First-principles data

crystal  space group  theory  volume per atom [A^3/atom]  expt.
rhombohedral MoS2  -  r²SCAN+rVV10  18  volume 17.68 Å³/atom (diffraction)
Al4AsP3O16  I-4  DFT (PBE)  16  -
LiAlS2  R3m  PET-OMAD-S (machine-learned potential)  19  -
orthorhombic tridymite (SiO2)  C2221  rigid-ion Morse (force field)  15  volume 15.08 Å³/atom (diffraction)
K3TaSb2O9  Cmmm  DFT (PBEsol)  13  -
CaF2-type NiSi2  -  r2SCAN meta-GGA  13  volume 13.17 Å³/atom (diffraction)
CoCu  P63/mmc  MEAM (force field)  12  -
PdNi5  P2/m  MEAM (force field)  12  -
HfZrMo2C4  C2/m  PET-MAD-S 1.6 (machine-learned potential)  11  -
Ta2NbCN2  Amm2  DFT (PBE)  12  -
Ni6CuAg2In3  P-6m2  DFT (PBEsol)  15  -
Hf2Ag  I4/mmm  SevenNet-l3i5 (machine-learned potential)  21  -
CaCo2P2  I4/mmm  PET-OMat-S (machine-learned potential)  14  -
CdHgZn2Se2S2  Pm  Stillinger-Weber (force field)  24  -
Zn4S3Se  Amm2  PET-OMAD-S (machine-learned potential)  20  -
TeSe2  C2  vdW-DF-cx  27  -
SiGe2N4  Imma  PET-OMat-S+D3(BJ) (machine-learned potential)  9  -
Pb5Se3Te2  C2/m  MACE-MPA-0 (machine-learned potential)  32  -
Cs2TiF6  P-3m1  DFT (PBEsol)  18  volume 18.59 Å³/atom (295 K, diffraction)
Al2TaNbO8  Cm  DFT (PBEsol)  12  -
LaLuY2O6  Cm  PET-OMat-S (machine-learned potential)  14  -
CaMg  Cmmm  MEAM (force field)  31  -
CaGa  Cmcm  DFT (PBEsol)  25  -
lanarkite (Pb2SO5)  -  PW91  17  volume 15.39 Å³/atom (diffraction)
Ga2YInAl2N6  Cm  DFT (PBEsol)  10  -
NbS2Br2  C2/m  PBE+D3(BJ)  24  -
YScInN3  Imm2  PET-OMat-S (machine-learned potential)  13  -
In2NP  Pmc21  SevenNet-l3i5 (machine-learned potential)  21  -
In2AlGaP2As2  Pm  SCAN  24  -
Pb4S2TeSe  Fmm2  DFT (PBEsol)  29  -
Co5Pt  P2/m  MEAM (force field)  12  -
fcc Rh  -  DFT (PBEsol)  13  volume 13.75 Å³/atom (diffraction)